Compound	Space group	System	lab value	Functional	Remark	Result
rhombohedral InSbSTe2	R3m, No. 160	-	-	HSEsol	-	calculated smallest valence-to-conduction band gap at the same k-point 0.553 eV
monoclinic ordered GeS0.5Se0.5	P21/m, No. 11	-	GeS0.5Se0.5 (alloy, Pnma): band gap 1.28 eV (optical absorption)	r2SCAN+rVV10	-	calculated band-gap energy 1.21 eV
Ga3AlN4	P3m1	under +3% of biaxial strain in the (0001) plane	Al0.25Ga0.75N (alloy, amorphous): optical gap 4.1 eV (film, from transmission cutoff near 300 nm, UV-visible transmission)	DFT-HSE06	-	calculated largest eigenvalue gap in the neighborhood of the Fermi level 3.265 eV; calculated energy gap between occupied and unoccupied states 3.265 eV
hexagonal GaSe	P-6m2, No. 187	2D form, 1 layer	-	PBE+D3(BJ)	-	effective mass of electrons 0.16 m0
rhombohedral ordered LiTa0.5Nb0.5O3	R3, No. 146	-	-	DFT-PBE	doubtful	effective mass of electrons 1.27 m0
Na3AlP2	Ibam	-	-	HSE06+D3(BJ)	-	calculated band-gap energy 2.22 eV
tetragonal BaFeCoAs2	I-4m2, No. 119	substitutional molybdenum impurity at the iron site (Mo_Fe), 1 in 5	-	DFT-PBE	doubtful: the average over energy may be far from the value at the Fermi level itself, and can even change the other way	mean density of states in a window of roughly ±0.4 eV centred on EF 0.690 states/eV per atom
TiHfSe4	P-3m1	-	-	rev-vdW-DF2	-	mean density of states in a window of roughly ±0.4 eV centred on EF 0.245 states/eV per atom